Simulation summary

rock-salt ScBi (space group Fm-3m, No. 225), (110)-oriented surface, 8.4 Å thick layer / GGA-PBEsol / N(E) within ~0.2 eV of E$_{F}$: 0.403 states/eV per atom
HfTi$_{2}$Nb$_{2}$C$_{2}$N$_{3}$ (space group Imm2, No. 44) / GGA-PBE (remark: doubtful: it includes the strain energy of another functional's geometry) / enthalpy of mixing ΔH$_{mix}$ from the Imm2 end members Ti$_{3}$Nb$_{2}$C$_{2}$N$_{3}$ and Hf$_{3}$Nb$_{2}$C$_{2}$N$_{3}$: 20.14 meV/atom
ordered Mg$_{0.75}$Hg$_{0.25}$S$_{0.25}$Te$_{0.75}$ (space group P3m1, No. 156) / GGA-PBEsol / cell volume per atom: 30.8 Å³ per atom
RuAsP (space group Pmn2$_{1}$, No. 31) / HSE / calculated minimum direct band gap: 1.539 eV
D022 NbGa$_{3}$, (100)-oriented surface, 9.4 Å thick layer / optB86b-vdW (remark: doubtful: it includes the strain energy of another functional's geometry) / specific surface energy: 1.76 J/m2
MgAu$_{2}$Al (space group P6$_{3}$/mmc, No. 194), (10-10)-oriented surface, 11.5 Å thick layer / PBE+D3 / work function: 4.16 eV
Hf$_{5}$SiN$_{8}$ (space group R-3m, No. 166) / GGA-PBEsol / ρ: 10.04 g cm⁻³ / mean NN distance: 2.028 Å / cell length a: 6.311 Å / c-axis lattice parameter: 14.86 Å / mean Hf–neighbor distance (4 nearest neighbors): 2.118 Å
PdNi$_{4}$ (space group R-3m, No. 166), (10-11)-oriented surface, 4.5 Å thick layer / GGA-PBE / work function: 4.86 eV
hexagonal CdTe, (11-20)-oriented surface, 11.6 Å thick layer / r²SCAN / calculated minimum direct band gap: 1.832 eV [measured: CdTe (P63mc): band gap 1.47 eV (film, UV-Vis absorption)]
IrPt (space group R-3m, No. 166), (10-10)-oriented surface, 4.0 Å thick layer / LDA / work function: 5.77 eV
Ta$_{2}$Si (space group I4/mcm, No. 140), (101)-oriented surface, 7.9 Å thick layer / r²SCAN / work function: 4.03 eV
YScAlN$_{3}$ (space group C2/m, No. 12), (100)-oriented surface, 9.6 Å thick layer / GGA-PBE / mean NN distance: 2.031 Å / slab thickness d between the centres of the outermost atoms: 9.179 Å / min. internuclear distance: 1.887 Å
Zr$_{2}$AlC MAX phase (space group P6$_{3}$/mmc, No. 194), B-for-C substitution, 1 of 8 replaced / GGA-PBEsol / cell length a: 3.301 Å / c-axis lattice parameter: 14.55 Å / average of the 6 shortest interatomic distances from the doping site: 2.326 Å / relative variation of the volume per atom: 0.834 %
alpha-Ta, (111)-oriented surface, 13.3 Å thick layer / PET-OMat-S (machine-learned potential) / specific surface energy: 2.54 J/m2 [measured: Ta (Im-3m): mean surface energy 2.5 J/m² (at the melting point)]
ordered In$_{0.2}$Ga$_{0.8}$P$_{0.8}$Sb$_{0.2}$ (space group Cm, No. 8), neutral In-on-P antisite defect (site 2 of 4), 30-atom simulation cell / GGA-PBE (remark: doubtful) / total spin magnetic moment of the cell: 0.136 Bohr magnetons / maximum site-projected spin moment: 0.012 Bohr magnetons
VS$_{2}$ (space group P-3m1, No. 164), sheet, 1L / LDA (remark: doubtful: it includes the strain energy of another functional's geometry) / E$_{form}$: -1.01 eV atom⁻¹